Simulation summary

MgSnN<sub>2</sub> (magnesium tin nitride) (R3m), at 3 GPa by PBEsol => volume per atom 14 Å3/atom
InGa<sub>2</sub>AlO<sub>6</sub> (indium gallium aluminum oxide) (R3), -3% biaxial strain in the (0001) plane by MACE-MPA-0 (machine-learned potential) => volume per atom 10 Å3/atom
TaAs (tantalum arsenide) (I4<sub>1</sub>md), -0.5% biaxial strain in the (001) plane by PBEsol => volume per atom 17 Å3/atom
In<sub>3</sub>GaN<sub>4</sub> (indium gallium nitride) (Pm) by LDA => volume per atom 14 Å3/atom
HfN (hafnium nitride) (P6<sub>3</sub>/mmc) by vdW-DF-C09 => volume per atom 12 Å3/atom; vs experimental value: HfN (Fm-3m): volume = 11.53 Å³/atom (diffraction)
SiTi (I-4m2) by CHGNet 0.3.0 (machine-learned potential) => volume per atom 16 Å3/atom
In<sub>4</sub>PSb<sub>3</sub> (Pmm2), +1.2% uniaxial strain along [001] by PBEsol => volume per atom 32 Å3/atom
Sr2ZrRuO6 (C2/m), -0.75% uniaxial strain along [100] by PBE => volume per atom 13 Å3/atom